Benchmark for B2 YZn (Pm-3m)

Volume: calculated: r²SCAN 22.64 Å³/atom; GGA-PBE 22.9 Å³/atom; WC 21.75 Å³/atom; GGA-PBEsol 21.81 Å³/atom; RPBE 23.75 Å³/atom; LDA 20.91 Å³/atom; revPBE 23.38 Å³/atom; vdW-DF 23.75 Å³/atom; r²SCAN+rVV10 22.39 Å³/atom; MACE-MPA-0 (machine-learned potential) 22.86 Å³/atom; rSCAN 22.57 Å³/atom; optB88-vdW 22.74 Å³/atom; rev-vdW-DF2 22.33 Å³/atom; PET-OMat-S (machine-learned potential) 22.92 Å³/atom | expt.: 22.90 Å³/atom (diffraction); 22.56 Å³/atom (diffraction)
Melting point: calculated: GGA-PBEsol 1297 K | expt.: 1378 K (differential thermal analysis)
Formation energy: calculated: WC -0.366 eV/atom; revPBE -0.402 eV/atom; PET-OMAD-S (machine-learned potential) -0.366 eV/atom; MS2 -0.349 eV/atom; MACE-MPA-0 (machine-learned potential) -0.368 eV/atom; LAK -0.396 eV/atom; GGA-PBE -0.365 eV/atom; r²SCAN -0.391 eV/atom; SevenNet-l3i5 (machine-learned potential) -0.377 eV/atom; LDA -0.363 eV/atom; GGA-PBEsol -0.358 eV/atom; PET-OMat-S (machine-learned potential) -0.373 eV/atom; r²SCAN+rVV10 -0.383 eV/atom | expt.: -89.79 kJ/mol, or -0.4653 eV/atom (formation enthalpy, powder, 298 K, zinc vapour pressure by dew point)
Band gap: calculated: GGA-PBEsol 0.00 eV; BLYP 0.00 eV; MS2 0.00 eV; rev-vdW-DF2 0.00 eV; revPBE 0.00 eV; r²SCAN 0.00 eV; r²SCAN+rVV10 0.00 eV; WC 0.00 eV; vdW-DF 0.00 eV; GGA-PBE 0.00 eV; AM05 0.00 eV; LAK 0.00 eV; LDA 0.00 eV; PW91 0.00 eV | expt.: 0 eV (a metal, no gap)
Bulk modulus: calculated: PET-MAD-S 1.6 (machine-learned potential) 63.69 GPa; rev-vdW-DF2 63.1 GPa; r²SCAN 65.76 GPa; GGA-PBEsol 66.25 GPa; SevenNet-0 (machine-learned potential) 60.65 GPa; WC 67.58 GPa; GGA-PBE 60.26 GPa; PET-OMat-S (machine-learned potential) 55.16 GPa; LDA 71.54 GPa; optB88-vdW 62.29 GPa; CHGNet 0.3.0 (machine-learned potential) 54.09 GPa; MACE-MPA-0 (machine-learned potential) 56.84 GPa; PET-OMAD-S (machine-learned potential) 59.29 GPa | expt.: 62 GPa; 64.2 GPa (single crystal, from single-crystal elastic constants)
Resistivity at 300 K: calculated: r²SCAN 40.07 μΩ cm; GGA-PBEsol 64.66 μΩ cm | expt.: 30 μΩ cm (β' (ordered beta-brass type), single crystal, 298 K, approximate value)
C11: calculated: GGA-PBE 89.88 GPa; LDA 102.5 GPa; PET-OMat-S (machine-learned potential) 88.37 GPa; PET-OMAD-S (machine-learned potential) 83.12 GPa; optB88-vdW 92.21 GPa; CHGNet 0.3.0 (machine-learned potential) 65.29 GPa; rev-vdW-DF2 93.05 GPa; GGA-PBEsol 95.75 GPa; r²SCAN 101 GPa; SevenNet-0 (machine-learned potential) 88.19 GPa; PET-MAD-S 1.6 (machine-learned potential) 100.1 GPa; WC 97.91 GPa; MACE-MPA-0 (machine-learned potential) 83.08 GPa | expt.: 94 GPa; 99.7 GPa (single crystal, single-crystal measurement)
Lattice constant a: calculated: r²SCAN 3.566 Å; GGA-PBE 3.578 Å; GGA-PBEsol 3.52 Å | expt.: 3.56 Å (diffraction); 3.577 Å; 3.578 Å (diffraction); 3.558 Å (β' (ordered beta-brass type), single crystal, 4.2 K, X-ray diffraction)
C12: calculated: LDA 57.62 GPa; PET-OMat-S (machine-learned potential) 38.56 GPa; CHGNet 0.3.0 (machine-learned potential) 48.48 GPa; optB88-vdW 47.33 GPa; r²SCAN 48.07 GPa; MACE-MPA-0 (machine-learned potential) 43.72 GPa; GGA-PBEsol 51.5 GPa; rev-vdW-DF2 47.67 GPa; SevenNet-0 (machine-learned potential) 46.88 GPa; WC 52.41 GPa; PET-MAD-S 1.6 (machine-learned potential) 45.48 GPa; PET-OMAD-S (machine-learned potential) 47.38 GPa; GGA-PBE 45.67 GPa | expt.: 46.5 GPa (single crystal, single-crystal measurement)
Superconducting temperature: calculated: anisotropic Eliashberg theory in PBEsol 4.4 K; r²SCAN 1.4 K; isotropic Eliashberg theory in PBEsol 3.6 K; r²SCAN, by McMillan's formula 1.5 K; r²SCAN, by Allen and Dynes formula 1.6 K | expt.: 0.33 K